Calculated properties

Y2VIr2Rh intermetallic in C2/m; LAK (remark: doubtful: it includes the strain energy of another functional's geometry); ΔHf: -0.87 eV/atom
Mg2RuGa in P63/mmc, (10-10) surface, 11.2 Å film; r2SCAN+SOC; electronic DOS in a window of about ±0.2 eV centered on the Fermi energy: 0.625 states/eV per atom
tungsten boride (W2B3) in Imm2, neutral tungsten-site vacancy (VW) (10-fold site), 25-site supercell, μ_B at the B-rich limit; TM (remark: doubtful: it includes the strain energy of another functional's geometry); formation enthalpy: 1.89 eV
scandium lead bismuth oxide (ScPb2BiO6) in P21/c, (010)-oriented surface, film 11.7 angstroms in thickness; r2SCAN+rVV10; surface energy σ: 1.19 J m⁻²
indium gallium aluminum phosphide (InGaAl3P5) in R3m, (11-20)-oriented surface, film 5.9 angstroms in thickness; LAK; CBM depth below vacuum: 4.82 eV
SnI2O6F2 in P21, neutral iodine-site vacancy (VI) (site 2 of 2), supercell of 44 atoms; RS-DDH (remark: doubtful); calculated widest gap in the density of states around EF: 4.299 eV; vs lab value: undoped SnI2O6F2 (P21): band gap = 4.08 eV
EuAgSeF in P4/nmm; SevenNet-l3i5 (machine-learned potential); ΔHf: -2.00 eV/atom
BeZn2S3 in Imm2, Cu substituting for Be, 1 in 5; r2SCAN; total magnetization of the cell: 1 Bohr magnetons; largest local magnetic moment (spin contribution): 0.401 Bohr magnetons
calcium lanthanum telluride (CaLa2Te3) in P-3m1, (10-10)-oriented surface, film 3.9 angstroms in thickness; v2-sregTM; electronic DOS in a window of about ±0.2 eV centered on the Fermi energy: 1.182 states/eV per atom
WSnS3Te in Imm2, (010)-oriented surface, film 8.7 angstroms in thickness; vdW-DF2 (remark: doubtful: it includes the strain energy of another functional's geometry); surface energy σ: 0.13 J m⁻²
PdAuAl4 intermetallic, thin film exposing the (101) face, slab thickness ca. 14 Å, Miller indices {111} in the underlying cubic lattice, In substitution at the outermost Al positions; optPBE-vdW; electronic DOS in a window of about ±0.2 eV centered on the Fermi energy: 0.392 states/eV per atom
magnesium titanium carbide (MgTi3C) in Pm-3m, copper dopant on a magnesium site (CuMg), 1/7 substitution; PET-OMat-S (machine-learned potential); substitutional energy: -0.09 eV